First-principles data

Q: What does PBEsol+DMFT at 600 K with a fixed double counting give for ZrCo2Zn (space group Fm-3m) (double counting: fixed, kelvin: 600)?
A: The share of the density of states projected onto magnetic ions at the poorer gap edge in dynamical mean-field theory (0 if there is no gap or a wide band sets it) is 0.00 %.

Task: estimate the r2SCAN+rVV10 result for titanium diselenide (space group P-31m).
Answer: volume 21.6 Å³/atom
Experiment gives TiSe2 (P-3m1) a volume of 21.80 Å³/atom (diffraction).

Task: estimate the HSE06 result for Sr2YbRuO6 (space group P21/c).
Answer: average altermagnetic spin splitting (HSE06) 0.023 eV

Task: estimate the r2SCAN result for BaMg3O4 (space group Aem2).
Answer: net magnetization 0.00 μB/atom

Task: estimate the r2SCAN+rVV10 result for FeIn2Se6Si (space group P63/mcm).
Answer: E_form -0.40 eV atom⁻¹

Task: estimate the r2SCAN+U result for Ni2IrO4 (space group Immm).
Answer: density 8.26 g/cm^3 and E_hull (compound itself excluded from the hull) 154 meV per atom

Q: What does r2SCAN+rVV10 give for F16TiY4 (space group P-1)?
A: The volume is 13.3 Å³/atom.

Q: What does r2SCAN give for CrRu8TiV6 (space group Pm-3m)?
A: The E_form is -0.32 eV atom⁻¹.

Q: What does r2SCAN give for BiMo2Nb4W (space group Pmmm)?
A: The volume is 17.8 Å³/atom.

Task: estimate the r2SCAN result for HfTi5Cr6Ge6 (space group P21/m).
Answer: volume 15.5 Å³/atom

Task: estimate the PBEsol result for ordered W4.75Mo0.25Si (space group P4/mmm).
Answer: density 16.97 g/cm^3, E_hull (compound itself excluded from the hull) 2 meV per atom and total DOS at the Fermi energy 0.34 per eV per atom

Q: What does r2SCAN give for Li3C2I (space group R3m)?
A: The E_form is -0.38 eV atom⁻¹.

Q: What does HSE06+D3 give for ordered InSb0.75As0.25 (space group P-43m)?
A: The E_form is -0.15 eV atom⁻¹.

Task: estimate the r2SCAN result for Ge5Mn6SiTa3Ti3 (space group P-62m) (remark: the magnetic order is undecided).
Answer: energy of the lowest non-ferromagnetic order relative to the ferromagnetic state 0.0 meV per magnetic atom

Q: What does r2SCAN give for a (132)-oriented surface of Al3Co6Fe2Zr (space group Immm)?
A: The surface energy per unit area is 2.33 J/m^2.

Task: estimate the r2SCAN result for Mn3TaN4 (space group P-43m).
Answer: bulk modulus 137 GPa

Task: estimate the r2SCAN result for Lu2O5Ru (space group P63/mmc).
Answer: volume 12.8 Å³/atom

Q: What does r2SCAN give for Ba5C2CuO2 (space group C2/m)?
A: The density is 4.87 g/cm^3, the E_hull (compound itself excluded from the hull) is 58 meV per atom, the crystal binding energy relative to isolated atoms is 4.60 eV atom⁻¹ and the total DOS at the Fermi energy is 0.16 per eV per atom.

Q: What does r2SCAN give for In3S5Tl (space group C2/m)?
A: The net magnetization is 0.00 μB/atom.

Q: What does r2SCAN give for IrO4Sr (space group Pbcn)?
A: The density is 6.31 g/cm^3, the E_hull (compound itself excluded from the hull) is -11 meV per atom and the crystal binding energy relative to isolated atoms is 5.03 eV atom⁻¹.

Task: estimate the r2SCAN+rVV10 result for Bi3CuSn2 (space group Imm2).
Answer: volume 34.2 Å³/atom

Q: What does r2SCAN give for ilmenite O3SnTi?
A: The computed minimum direct band gap is 1.87 eV.

Task: estimate the r2SCAN result for Ag2Au4Ra (space group Pnma).
Answer: volume 22.1 Å³/atom

Task: estimate the r2SCAN result for O2VZn (space group R-3m).
Answer: E_form -1.85 eV atom⁻¹